Simulation summary

We ran r²SCAN on La<sub>3</sub>Si<sub>2</sub> (space group No. 127) (remark: the magnetic order is undecided) and found that its maximum magnetic moment on an individual atom is 0.12 μB, its saturation magnetisation μ_0M_s is 0.06 T, its unsigned degree of spin polarisation at E<sub>F</sub> is 33 % and its energy by which FM order is favored over the best competing order is 4 meV per magnetic atom.

We ran r²SCAN on Ba<sub>6</sub>La<sub>3</sub>Cu<sub>6</sub>Ta<sub>3</sub>O<sub>25</sub> (space group No. 47) and found that its maximum magnetic moment on an individual atom is 0.56 μB, its saturation magnetisation μ_0M_s is 0.00 T, its unsigned degree of spin polarisation at E<sub>F</sub> is 0.00 % and its energy by which FM order is favored over the best competing order is -57 meV per magnetic atom.

When Fe<sub>3</sub>CoB<sub>8</sub> (space group No. 6) is calculated with r²SCAN, the maximum magnetic moment on an individual atom is 0.61 μB, the saturation magnetisation μ_0M_s is 0.14 T, the unsigned degree of spin polarisation at E<sub>F</sub> is 93 % and the energy by which FM order is favored over the best competing order is 13 meV per magnetic atom.

We ran r²SCAN on LiSr<sub>7</sub>Ir<sub>16</sub>O<sub>48</sub> (space group No. 8) (remark: the magnetic order is undecided) and found that its maximum magnetic moment on an individual atom is 0.73 μB, its saturation magnetisation μ_0M_s is 0.01 T and its energy by which FM order is favored over the best competing order is -11 meV per magnetic atom.

We ran r2SCAN+rVV10 on Sr<sub>2</sub>Pb<sub>6</sub>La<sub>4</sub>V<sub>5</sub>S<sub>22</sub> (space group No. 2) and found that its maximum magnetic moment on an individual atom is 1.55 μB, its saturation magnetisation μ_0M_s is 0.00 T and its energy by which FM order is favored over the best competing order is -4 meV per magnetic atom.

When KMnO5P (space group Pna2_1, orthorhombic) is calculated with r2SCAN+U (remark: the magnetic order is undecided), the maximum magnetic moment on an individual atom is 2.55 μB, the saturation magnetisation μ_0M_s is 0.00 T and the energy by which FM order is favored over the best competing order is 0.0 meV per magnetic atom.

When CsRbWMo<sub>2</sub>Tc<sub>3</sub>Sb<sub>3</sub>Se<sub>3</sub> (space group No. 11) is calculated with r2SCAN+rVV10 (remark: the magnetic order is undecided), the maximum magnetic moment on an individual atom is 0.20 μB, the saturation magnetisation μ_0M_s is 0.01 T, the unsigned degree of spin polarisation at E<sub>F</sub> is 53 % and the energy by which FM order is favored over the best competing order is 0.0 meV per magnetic atom.

When Mn<sub>2</sub>AlTe<sub>4</sub> (space group No. 62) is calculated with r²SCAN, the maximum magnetic moment on an individual atom is 4.40 μB, the saturation magnetisation μ_0M_s is 0.52 T, the unsigned degree of spin polarisation at E<sub>F</sub> is 100 % and the energy by which FM order is favored over the best competing order is 32 meV per magnetic atom.

When Ba<sub>4</sub>CuNiTi<sub>2</sub>O<sub>12</sub> (space group No. 8) is calculated with r²SCAN (remark: the magnetic order is undecided), the maximum magnetic moment on an individual atom is 0.40 μB, the saturation magnetisation μ_0M_s is 0.04 T and the energy by which FM order is favored over the best competing order is 0.0 meV per magnetic atom.

We ran r²SCAN on SrIr<sub>4</sub>Ga<sub>3</sub>Bi (space group No. 129) (remark: the magnetic order is undecided) and found that its maximum magnetic moment on an individual atom is 0.07 μB, its saturation magnetisation μ_0M_s is 0.03 T, its unsigned degree of spin polarisation at E<sub>F</sub> is 12 % and its energy by which FM order is favored over the best competing order is 2 meV per magnetic atom.

We ran r²SCAN on Mn<sub>3</sub>Ge<sub>2</sub>O<sub>10</sub> (space group No. 12) (remark: the magnetic order is undecided) and found that its maximum magnetic moment on an individual atom is 2.58 μB, its saturation magnetisation μ_0M_s is 0.19 T and its energy by which FM order is favored over the best competing order is -15.1 meV per magnetic atom.

We ran r²SCAN on FeTiN2 (space group R3m) and found that its maximum magnetic moment on an individual atom is 3.50 μB, its saturation magnetisation μ_0M_s is 0.00 T, its unsigned degree of spin polarisation at E<sub>F</sub> is 0.00 % and its energy by which FM order is favored over the best competing order is -17 meV per magnetic atom.

We ran r²SCAN on Ni<sub>2</sub>Ir<sub>5</sub>Pt<sub>2</sub> (space group No. 164) and found that its maximum magnetic moment on an individual atom is 0.95 μB, its saturation magnetisation μ_0M_s is 0.00 T, its unsigned degree of spin polarisation at E<sub>F</sub> is 0.00 % and its energy by which FM order is favored over the best competing order is -13 meV per magnetic atom.

When MgMn<sub>3</sub>Au<sub>2</sub>Te<sub>12</sub> (space group No. 10) is calculated with r²SCAN (remark: the magnetic order is undecided), the maximum magnetic moment on an individual atom is 4.28 μB, the saturation magnetisation μ_0M_s is 0.29 T, the unsigned degree of spin polarisation at E<sub>F</sub> is 99 % and the energy by which FM order is favored over the best competing order is 1 meV per magnetic atom.

We ran r²SCAN on CuNiAlBr6 (space group R3) (remark: the magnetic order is undecided) and found that its maximum magnetic moment on an individual atom is 1.53 μB, its saturation magnetisation μ_0M_s is 0.10 T and its energy by which FM order is favored over the best competing order is -1 meV per magnetic atom.

When NiPt3 (space group R-3m) is calculated with r²SCAN, the maximum magnetic moment on an individual atom is 1.14 μB, the saturation magnetisation μ_0M_s is 0.00 T, the unsigned degree of spin polarisation at E<sub>F</sub> is 0.00 % and the energy by which FM order is favored over the best competing order is -21 meV per magnetic atom.

When LaPrNi8Ru2 (space group Pmm2) is calculated with r²SCAN (remark: 4f moments left out), the maximum magnetic moment on an individual atom is 1.21 μB, the saturation magnetisation μ_0M_s is 0.45 T, the unsigned degree of spin polarisation at E<sub>F</sub> is 53 % and the energy by which FM order is favored over the best competing order is 15 meV per magnetic atom.

When LiFeO<sub>2</sub> (space group No. 227) is calculated with r2SCANh, the maximum magnetic moment on an individual atom is 4.00 μB and the saturation magnetisation μ_0M_s is 1.62 T. In experiments on LiFeO2 (tetragonal, I41/amd), the ordered moment is 4.5 μB (for Fe, 77 K).

We ran r²SCAN on Ti2MnFe3Ge2 (space group P-4m2) (remark: the magnetic order is undecided) and found that its maximum magnetic moment on an individual atom is 0.98 μB, its saturation magnetisation μ_0M_s is 0.12 T, its unsigned degree of spin polarisation at E<sub>F</sub> is 92 % and its energy by which FM order is favored over the best competing order is 4 meV per magnetic atom.

We ran r²SCAN on MgCr3N4 (space group Pm-3m) and found that its maximum magnetic moment on an individual atom is 2.22 μB, its saturation magnetisation μ_0M_s is 0.00 T, its unsigned degree of spin polarisation at E<sub>F</sub> is 0.00 % and its energy by which FM order is favored over the best competing order is -149 meV per magnetic atom.

When Co<sub>2</sub>NbAl (space group No. 194) is calculated with r²SCAN, the maximum magnetic moment on an individual atom is 1.26 μB, the saturation magnetisation μ_0M_s is 0.00 T, the unsigned degree of spin polarisation at E<sub>F</sub> is 0.00 % and the energy by which FM order is favored over the best competing order is -73 meV per magnetic atom. Measurements on Co2NbAl (Fm-3m) find a saturation moment per atom of 0.3375 μB. Measurements on Co2NbAl (Fm-3m) find an ordered moment of 0.67 μB (for Co).

When FeSbO<sub>4</sub> (space group No. 13) is calculated with HSE, the maximum magnetic moment on an individual atom is 4.02 μB, the saturation magnetisation μ_0M_s is 0.00 T and the energy by which FM order is favored over the best competing order is -11 meV per magnetic atom.

We ran r2SCAN+U on Mn8Sb16O33 (space group Pm) and found that its maximum magnetic moment on an individual atom is 4.21 μB, its saturation magnetisation μ_0M_s is 0.00 T and its energy by which FM order is favored over the best competing order is -25 meV per magnetic atom.

We ran r²SCAN on MnN (space group No. 123) and found that its maximum magnetic moment on an individual atom is 3.45 μB, its saturation magnetisation μ_0M_s is 0.20 T, its unsigned degree of spin polarisation at E<sub>F</sub> is 12 % and its energy by which FM order is favored over the best competing order is -163 meV per magnetic atom. Experiment gives MnN (theta-MnN, tetragonally distorted NaCl type, I4/mmm) an ordered moment of 3.3 μB (for Mn, 300 K, neutron powder diffraction).

When MnGeO<sub>4</sub> (space group No. 65) is calculated with r2SCAN+rVV10, the maximum magnetic moment on an individual atom is 2.45 μB, the saturation magnetisation μ_0M_s is 0.00 T and the energy by which FM order is favored over the best competing order is -11 meV per magnetic atom.

When Ca2FeCrO5 (space group Pmc21) is calculated with r2SCAN+U, the maximum magnetic moment on an individual atom is 3.69 μB, the saturation magnetisation μ_0M_s is 0.00 T and the energy by which FM order is favored over the best competing order is -116.8 meV per magnetic atom.

When Mn<sub>5</sub>GeB<sub>2</sub> (space group No. 140) is calculated with r²SCAN, the maximum magnetic moment on an individual atom is 2.68 μB, the saturation magnetisation μ_0M_s is 1.44 T, the unsigned degree of spin polarisation at E<sub>F</sub> is 26 % and the energy by which FM order is favored over the best competing order is 39 meV per magnetic atom.

We ran r²SCAN on Ba<sub>2</sub>CeOsO<sub>6</sub> (space group No. 225) and found that its maximum magnetic moment on an individual atom is 0.98 μB, its saturation magnetisation μ_0M_s is 0.00 T and its energy by which FM order is favored over the best competing order is -19 meV per magnetic atom.

When Fe<sub>3</sub>(BO<sub>3</sub>)<sub>2</sub> (space group No. 58) is calculated with r²SCAN, the maximum magnetic moment on an individual atom is 3.42 μB, the saturation magnetisation μ_0M_s is 0.00 T and the energy by which FM order is favored over the best competing order is -18 meV per magnetic atom.

When NaGdOs3Si3 (space group P4/nmm) is calculated with r²SCAN (remark: the magnetic order is undecided), the maximum magnetic moment on an individual atom is 7.06 μB, the saturation magnetisation μ_0M_s is 0.00 T, the unsigned degree of spin polarisation at E<sub>F</sub> is 0.00 % and the energy by which FM order is favored over the best competing order is -4 meV per magnetic atom.

When GdBi3O6 (space group Ia-3) is calculated with r²SCAN (remark: the magnetic order is undecided), the maximum magnetic moment on an individual atom is 6.87 μB, the saturation magnetisation μ_0M_s is 0.49 T and the energy by which FM order is favored over the best competing order is -0.1 meV per magnetic atom.

We ran r2SCAN+rVV10 on LiGdHg<sub>16</sub>Be<sub>2</sub>Se<sub>20</sub> (space group No. 81) (remark: the magnetic order is undecided) and found that its maximum magnetic moment on an individual atom is 7.00 μB, its saturation magnetisation μ_0M_s is 0.07 T and its energy by which FM order is favored over the best competing order is -3 meV per magnetic atom.